First-principles data

With PET-MAD-S 1.6 (machine-learned potential), we obtain for Sc3Ru2In3 [P-62m] a cell volume per atom of 19.6 Å³ per atom.
Calculations on K6O2Se [P-31m] with LDA yield a cell volume per atom of 29.4 Å³ per atom.
With r2SCAN+D3(BJ), we obtain for ZrS2Br2 [C2/m] (-1% equibiaxial strain in (001)) a cell volume per atom of 26.0 Å³ per atom.
With SCAN+rVV10, we obtain for TaInSe2 [P-6m2] a cell volume per atom of 23.3 Å³ per atom.
With vdW-DF3-opt2, we obtain for Hf2ZrS4Te2 [P3m1] a cell volume per atom of 24.5 Å³ per atom.
Calculations on SrAs2Se3S [P1] with PET-OMAD-S (machine-learned potential) yield a cell volume per atom of 27.4 Å³ per atom.
With PET-OMAD-S (machine-learned potential), we obtain for SrMg2H6 [P4/mmm] a cell volume per atom of 12.5 Å³ per atom.
With HSE06, we obtain for AgTaO3 [R-3c] a cell volume per atom of 12.2 Å³ per atom. Measurements on AgTaO3 (R3c) find a volume of 12.10 Å³/atom (diffraction).
With MACE-MPA-0 (machine-learned potential), we obtain for TiAgAl [P63/mmc] a cell volume per atom of 16.6 Å³ per atom.
With vdW-DF-C09, we obtain for Zr2ZnN [R-3m] a cell volume per atom of 15.7 Å³ per atom.
Calculations on SrLiBi [P-6m2] with HSE06 yield a cell volume per atom of 30.3 Å³ per atom.
Calculations on NbW5 [P-1] with r²SCAN yield a cell volume per atom of 16.2 Å³ per atom.